First-principles data

compound, symmetry, system, theory, remark, result, experiment
CdAg₅Mg₂, C2/m, -, r²SCAN+rVV10, -, density 8.26 g/cm³; energy above competing phases 7 meV/atom; cohesive energy 2.73 eV/atom; states at Fermi level 0.27 per eV per atom, -
Si₂Te, Cmcm, -, r²SCAN+D4, -, volume 26 Å³ per atom, -
Cu₄KAs₂, R3̄m, (0001) slab, the study of adsorption in HSE06+D4 (starting from r²SCAN's structures), -, adsorption energy of H by HSE06+D4 0.42 eV; adsorption energy of CO by HSE06+D4 -0.37 eV; adsorption energy of H less that of CO by HSE06+D4 0.79 eV, -
dibismuth trimolybdenum dodecaoxide (Bi₂Mo₃O₁₂), P2₁/c, -, G0W0 from r²SCAN, -, "calculated excess of the least direct gap over the band gap by G0W0, before the exciton 0.03 eV", -
AuBiO₂, Cmcm, -, DFT-HSE06, -, calculated least direct gap 2.10 eV; calculated band gap with spin-orbit coupling 1.27 eV; density 8.96 g/cm³; energy above competing phases 69 meV/atom, -
sodium hexachloromolybdate(III) (Na₃MoCl₆), P3̄1c, -, r²SCAN+rVV10, -, net moment 0.0 μB per atom, -
Al₄Fe₅Si, C2/m, (010) slab, DFT-r2SCAN, -, surface energy 1.8 J/m², -
Th₃CaAs₄, Pm3̄m, -, DFT-r2SCAN, -, energy of formation -1.6 eV per atom, -
T2-molybdenum borosilicide, -, -, DFT-r2SCAN, -, energy of formation -0.4 eV per atom, -
Al₃ZnHf₂, R3̄m, -, DFT-r2SCAN, -, density 8.30 g/cm³; energy above competing phases -27 meV/atom; cohesive energy 4.66 eV/atom; states at Fermi level 0.33 per eV per atom, -
Fr₃As₂Cl₉, Pnma, -, DFT-r2SCAN, -, binding energy of a hydrogen-like donor 60.7 meV; orbital radius of a hydrogen-like donor 7.2 Å; static permittivity that screens a point charge 19.8, -
YBi7Ge6O24, R3, -, r²SCANh, -, calculated least direct gap 5.03 eV; calculated band gap with spin-orbit coupling 4.53 eV; density 6.84 g/cm³; energy above competing phases 18 meV/atom, -
SnAu₉, C2/m, (311̄) slab, DFT-r2SCAN, "on (31−1), O next to Sn, H to Au", barrier to splitting adsorbed H2O in r2SCAN 1.17 eV; barrier to splitting gaseous H2O in r2SCAN 0.92 eV; energy of H2O's fragments side by side in r2SCAN 0.59 eV; transition-state energy for splitting H2O in r2SCAN 0.915 eV, -
Be₄TeO₇, F4̄3m, -, DFT-HSE06, or more, "least vertical distance from the electrons' band to the next, near its edge, in HSE06 3 eV; least vertical distance from the electrons' band to the next, near its edge, in HSE06, up to 5 eV 5.00 eV", -
YLa, P6₃/mmc, (0001) slab, DFT-r2SCAN, "on the La side of (0001), next to La", barrier to splitting gaseous CH4 in r2SCAN 0.845 eV; transition-state energy for splitting CH4 in r2SCAN 0.84 eV; energy of CH4's fragments side by side in r2SCAN -0.74 eV, -
NbGe, P2₁3, -, DFT-r2SCAN, -, volume 17 Å³ per atom, -
erbium chromite (ErCrO₃), Pnma, -, DFT-HSE06, 4f levels left out, calculated band gap 4.4 eV, "optical gap 3.28 eV (from a Tauc plot for a direct gap, at an unstated temperature, by diffuse reflectance, on a powder)"
Ru2VIn, Fm-3m, (100) surface, DFT-r2SCAN, -, work function 3.7 eV, -
Mn₆TiGe₆, P6/mmm, -, DFT-r2SCAN, -, largest atomic moment 2.43 μB; magnetisation 0.84 T; size of the spin polarisation at Fermi level 14 %; lead of parallel spins over the best other order 5 meV per magnetic atom, -
GaSn2Bi, I-42d, -, DFT-r2SCAN, -, shear modulus 21 GPa; Young's modulus 55 GPa, -
Mn4Fe3Al, C2/m, (31-2) surface, DFT-r2SCAN, -, surface energy 2.0 J/m², -
ZrHfN₂, R3̄m, temperature: 1600, PET-MAD corrected by r²SCAN, -, "difference between the largest and the smallest expansion along the cell's axes, from 300 K to 1600 K, in dynamics under a potential corrected by DFT 1.0 10⁻⁶/K", -
double perovskite calcium orthotellurate, -, -, DFT-HSE06, -, calculated band gap 5.5 eV, -
orthorhombic aluminum molybdate, -, -, DFT-r2SCAN, -, calculated band gap 4.2 eV, -
arsenic triselenide (As₂Se₃), R3̄m, -, HSE06+D3, -, net moment 0.0 μB per atom, -
neodymium oxysulfide (Nd₂O₂S), P3̄m1, -, DFT-r2SCAN, -, density 6.27 g/cm³; energy above competing phases -128 meV/atom, density 6.22 g/cm³
cubic Sc2O3, Ia-3, -, DFT-r2SCAN, -, energy of formation -3.9 eV per atom, formation enthalpy -1909.9 kJ/mol (298 K)
Dy2O2(CN2), P-3m1, -, DFT-r2SCAN, -, electronic permittivity by r2SCAN 3.85, -
Rb2CuF5, Pnma, -, DFT-r2SCAN, -, volume 16 Å³ per atom, -
sodium zinc orthosilicate (Na₂ZnSiO₄), Pc, -, DFT-HSE06, -, calculated band gap 5.1 eV, -
GaHo, Pm3̄m, -, DFT-r2SCAN, -, density 8.85 g/cm³; energy above competing phases 102 meV/atom; states at Fermi level 0.39 per eV per atom, -
ZnAl2GeN4, Pmn21, (210) surface, r²SCAN+rVV10, -, surface energy 2.4 J/m², -